crystal	space group	system	functional	remark	result	observed
orthorhombic perovskite SrMoO$_3$	Imma, orthorhombic	uniaxial strain ∥ [001]: +1.5%	HSE12+SOC	-	calculated VBM–CBM gap 0.00 eV	-
ScTi2B6	P6/mmm	on the lattice of ScV2B6	r²SCAN+rVV10	-	density of states N(E) averaged over approximately E$_F$ ± 0.4 eV 0.176 states/eV per atom	-
In$_2$GaP$_2$As	I4mm, tetragonal	-	revTPSS	-	volume per atom 20.1 Å³ per atom	-
Ba$_2$IrCuO$_6$	I4/m, tetragonal	(100)-plane biaxial strain: +1%	MACE-MPA-0 (machine-learned potential)	-	volume per atom 14.2 Å³ per atom	-
Ca$_2$Ag	I4/mmm, tetragonal	-	BLYP	doubtful: it includes the strain energy of another functional's geometry	E$_f$ -0.33 eV/atom	-
Ni3In	P63/mmc	-	BEEF-vdW	-	density of states N(E) averaged over approximately E$_F$ ± 0.2 eV 1.084 states/eV per atom; spin polarization ratio near the Fermi energy -44.12 %; largest local magnetic moment (spin contribution) 0.177 μ_B	-
Fe$_3$Co$_3$Pd$_2$	P4mm, tetragonal	-	MACE-MPA-0 (machine-learned potential)	-	volume per atom 12.7 Å³ per atom	-
Ag3P	Pm-3m	-	WC	-	direction-averaged hole mass m$_h$ (harmonic mean) 0.610 m_e; elastic modulus C$_{11}$ 140.9 GPa; elastic modulus C$_{12}$ 11.70 GPa; elastic modulus C$_{44}$ -1.64 GPa	-
Ba$_2$PdS	R$\bar{3}$m, rhombohedral	-	rMS-RPBEl	-	E$_f$ -1.21 eV/atom	-
tetragonal SrHfO3	I4/mcm	-	DFT (PBEsol)	-	m$_e$* 0.62 m_e	-
In$_5$AlN$_4$P$_2$	P3m1, trigonal	uniaxial strain ∥ [11$\bar{2}$0]: +1%	r2SCAN meta-GGA	-	density of states N(E) averaged over approximately E$_F$ ± 0.4 eV 0.078 states/eV per atom; energy relative to the unstrained structure 0.487 meV/atom; axial stress under uniaxial loading (tensile positive) 1.002 GPa	-
C14H12Cl6Si2	P-1	+1% biaxial strain in the (001) plane	rVV10	doubtful	direction-averaged hole mass m$_h$ (harmonic mean) 6.592 m_e	-
Ir$_8$Co	I4/mmm, tetragonal	-	PET-OMat-S (machine-learned potential)	-	elastic modulus C$_{44}$ 236.2 GPa; Voigt-Reuss-Hill Poisson ratio ν$_{VRH}$ 0.235; v$_L$ (polycrystal) 5.271 km/s; transverse acoustic velocity v$_T$ in polycrystalline form 3.102 km/s; elastic Debye temperature θ$_D$ 423.4 K	-
TlLiZnS2	I-4m2	-	r2SCAN meta-GGA	-	direction-averaged hole mass m$_h$ (harmonic mean) 0.464 m_e; Voigt–Reuss–Hill shear modulus 14.39 GPa; VRH Young's modulus 38.42 GPa; elastic modulus C$_{11}$ 83.26 GPa; elastic modulus C$_{12}$ 19.24 GPa	-
SrAg$_2$GeS$_3$Se	P2$_1$, monoclinic	-	DFT (PBEsol)	-	E$_f$ -0.73 eV/atom	-
MoCo$_4$Cu	I422, tetragonal	-	BEEF-vdW	-	density of states N(E) averaged over approximately E$_F$ ± 0.2 eV 1.405 states/eV per atom; spin polarization ratio near the Fermi energy -44.57 %; largest local magnetic moment (spin contribution) 1.003 μ_B	-
TaO2	P21/c	-	HSE06 hybrid DFT	-	calculated VBM–CBM gap 1.03 eV	TaO2 (P42/mnm): band gap 0.3 eV (film, spectroscopic ellipsometry)
TiAg$_2$Al	P4/mmm, tetragonal	-	r2SCAN meta-GGA	-	E$_f$ -0.03 eV/atom	-
MnCN2	P63/mmc	on the lattice of CoCN2	DFT (PBEsol)	-	magnetic moment 0.57 Bohr magnetons per atom	-
Nb2MoReSe8	P3m1	-3% biaxial strain in the (0001) plane	rev-vdW-DF2	-	calculated VBM–CBM gap 0.00 eV	-
CsK5P2	P3m1	-	DFT (PBEsol)	-	Voigt–Reuss–Hill shear modulus 5.76 GPa; VRH Young's modulus 15.29 GPa; elastic modulus C$_{11}$ 23.31 GPa; elastic modulus C$_{12}$ 14.49 GPa; elastic modulus C$_{13}$ 6.77 GPa	-
InGa$_4$P$_4$Sb	R3m, rhombohedral	-	DFT (PBEsol)	-	E$_f$ -0.26 eV/atom	-
CrFeB$_4$	P6/mmm, hexagonal	-	DFT (PBEsol)	-	lowest zone-center optical phonon frequency (negative if imaginary) 107.7 cm-1	-
Li$_2$CN$_2$	I4/mmm, tetragonal	-	AM05	-	direction-averaged hole mass m$_h$ (harmonic mean) 1.144 m_e	-